Simulation summary

Calculations on 10H-ZnS (+1% biaxial strain in the (10-10) plane) with Stillinger-Weber (force field) yield an energy relative to the unstrained cell of 1.139 meV/atom and a mean in-plane stress, positive in tension of 0.913 GPa.
Calculations on monoclinic GeSi11 [Cm] with Tersoff (force field) yield a shear modulus (Hill average) of 52.52 GPa, a Young's modulus (Hill average) of 133.2 GPa, a Poisson's ratio (Hill average) of 0.268, a Vickers hardness (empirical estimate) of 7.930 GPa, a longitudinal speed of sound in a polycrystal of 7.972 km/s and a transverse speed of sound in a polycrystal of 4.486 km/s.
Calculations on trigonal Pb13Si3 [P3m1] with DFT (PBEsol) yield a volume of 36.2 Å³ per atom.
With PET-OMAD-S (machine-learned potential), we obtain for WSe3 [Pm-3m] a volume of 29.1 Å³ per atom.
With r²SCAN+rVV10, we obtain for trigonal TaHf2S3Se3 [P3m1] (remark: doubtful: it includes the strain energy of another functional's geometry) an energy of formation of -1.47 eV per atom.
With DFT (PBE), we obtain for a 2D slab of ReTe2 (on the lattice of WTe2) (remark: without LO-TO splitting) a top optical phonon of 195 cm⁻¹.
With revTPSS, we obtain for monoclinic NbTaN2 [Cm] (+2.4% uniaxial strain along [001]) a density of states within about 0.4 eV of the Fermi level of 0.128 states/eV per atom.
Calculations on zincblende AlSb with MACE-MPA-0+D3(BJ) (machine-learned potential) yield a shear modulus (Hill average) of 25.43 GPa, a Young's modulus (Hill average) of 67.09 GPa, an elastic constant C11 of 83.92 GPa, an elastic constant C12 of 50.67 GPa, an elastic constant C44 of 33.82 GPa and a Poisson's ratio (Hill average) of 0.319. As measured, it has a shear modulus of 31.9 GPa, a Young's modulus of 83 GPa (polycrystal, 298 K), a C11 of 88.34 GPa (zinc blende, 296 K, ultrasound), a C12 of 43.4 GPa (single crystal, 300 K), a C44 of 40.76 GPa (single crystal, 298 K) and a Poisson's ratio of 0.268 (isotropic average of measured elastic constants).
With rev-vdW-DF2, we obtain for monoclinic SiBr4 [P21/c] (+1.5% biaxial strain in the (100) plane) a mean electron mass of 0.62 electron masses.
With PET-MAD-S 1.6 (machine-learned potential), we obtain for CsW3Cl9 [P-3] (-0.8% biaxial strain in the (0001) plane) a volume of 25.8 Å³ per atom.
With DFT (PBE), we obtain for InAg3O2 [R-3m] a density of 6.491 g/cm³, a mean distance to the nearest neighbour of 2.139 Å, a lattice constant a of 6.492 Å, a lattice constant c of 9.892 Å and a mean distance from the In site to its 2 nearest neighbours of 2.363 Å.
Calculations on trigonal GaPI [P-3m1] with rev-vdW-DF2 yield a volume of 25.9 Å³ per atom.